Task: estimate the DFT (LDA) result for Hf2N2Zr [R3m] (remark: doubtful: it includes the strain energy of another functional's geometry).
Answer: formation energy from the elements -1.71 eV atom⁻¹

Task: estimate the DFT (LDA) result for Hf2V2CN3 [P4/mmm] (remark: doubtful: it includes the strain energy of another functional's geometry).
Answer: formation energy from the elements -1.51 eV atom⁻¹

Task: estimate the WC result for GeLiPdY [F-43m].
Answer: CBM effective mass 0.37 mₑ

Task: estimate the revPBE0 result for CsPS3 [Immm].
Answer: computed minimum direct band gap 3.870 eV

As measured, NaHSe (II, R-3m) has a formation enthalpy of -0.402 eV/atom.
Task: estimate the DFT-HSE06 result for NaHSe [R-3m].
Answer: formation energy from the elements -0.66 eV atom⁻¹

As measured, unstrained Be3N2 (Ia-3) has a volume of 6.75 Å³/atom (diffraction).
Task: estimate the TM result for hexagonal Be3N2 ((0001)-plane biaxial strain: -1.2%).
Answer: volume per atom 6.6 Å³ per atom

Task: estimate the DFT (LDA) result for AgAuCs2S4Ti [C222] (at a pressure of 0.5 GPa).
Answer: volume per atom 24.9 Å³ per atom

Experimentally, unstrained Se2W (P63/mmc) has a volume of 20.15 Å³/atom (diffraction).
Q: What does rVV10 give for 2H-Se2W ((0001)-plane biaxial strain: +1.5%)?
A: The volume per atom is 22.0 Å³ per atom.

Q: What does rVV10 give for TiMn2S6 [P-3m1]?
A: The average DOS within approximately ±0.2 eV of the Fermi level is 0.271 states/eV per atom, the spin polarization near EF is -31.17 %, the shear modulus (VRH average) is 25.85 GPa, the polycrystalline Young's modulus (Hill) is 63.93 GPa, the second-order elastic constant C11 is 135.3 GPa and the second-order elastic constant C12 is 29.68 GPa.

Q: What does DFT (LDA) give for BiLuO8V2 [I-4m2]?
A: The computed energy band gap is 2.49 eV.

In experiments on unstrained CuGeO3 (Pmma), the optical gap is 3.5 eV (roughly, at an unstated temperature, from the absorption edge).
Task: estimate the PBEsol+DMFT result for orthorhombic CuGeO3 [Pmma] (+1% biaxial strain in the (001) plane) (remark: not the ground state).
Answer: computed energy band gap 3.63 eV

Task: estimate the DFT-PBEsol result for CaCu4P2 [R-3m] (at the lattice parameters of CaCu4As2).
Answer: average DOS within approximately ±0.2 eV of the Fermi level 0.188 states/eV per atom

Q: What does HISS+SOC give for AuInSb2 [P4mm]?
A: The volume per atom is 24.1 Å³ per atom.

Q: What does DFT-r2SCAN give for S2SeSiY4 [P2/m]?
A: The average DOS within approximately ±0.2 eV of the Fermi level is 0.327 states/eV per atom.

Task: estimate the vdW-DF-cx result for CuHgInTe3 [Cm].
Answer: formation energy from the elements -0.14 eV atom⁻¹

Task: estimate the DFT-HSE06 result for CoFe2Sn [F-43m].
Answer: average DOS within approximately ±0.2 eV of the Fermi level 0.530 states/eV per atom, spin polarization near EF -60.33 % and largest on-site spin moment 3.203 Bohr magnetons

Q: What does DFT-HSE06 give for Au2MgY [Fm-3m]?
A: The computed energy band gap is 0.00 eV.

Task: estimate the DFT-PBEsol result for Ru2TaZr [P4/mmm].
Answer: formation energy from the elements -0.46 eV atom⁻¹

Task: estimate the PET-OMAD-S (machine-learned potential) result for Al2GaPSb2 [P3m1].
Answer: shear modulus (VRH average) 29.74 GPa, polycrystalline Young's modulus (Hill) 76.16 GPa, second-order elastic constant C11 102.2 GPa, second-order elastic constant C12 37.77 GPa, second-order elastic constant C13 31.61 GPa and second-order elastic constant C33 113.8 GPa

Q: What does PET-OMat-S (machine-learned potential) give for Al6BGaN8 [P-4m2] ((001)-plane biaxial strain: -1%)?
A: The volume per atom is 10.0 Å³ per atom.

Task: estimate the DFT-r2SCAN result for Co4GaMoRh2 [P4/mmm].
Answer: mass density 10.45 g/cm3, mean nearest-neighbor separation 2.548 Å, a-axis length 5.169 Å, lattice constant c 3.610 Å, average distance from Rh to its 12 nearest neighbors 2.574 Å and average distance from Co to its 12 nearest neighbors 2.574 Å

Task: estimate the DFT-PBEsol result for N3Nb3SbTa [Cm].
Answer: volume per atom 14.1 Å³ per atom

Task: estimate the vdW-DF-cx result for VRu2Zn [P4/mmm] (-1% uniaxial strain along [110]).
Answer: volume per atom 13.2 Å³ per atom

Q: What does DFT-r2SCAN give for B19 WIr [Pmma] (-0.75% biaxial strain in the (100) plane)?
A: The average DOS within approximately ±0.2 eV of the Fermi level is 0.579 states/eV per atom, the mean Fermi speed is 6.166 10⁵ m/s, the E_strain is 3.724 meV/atom and the mean biaxial stress (tension positive) is -5.598 GPa.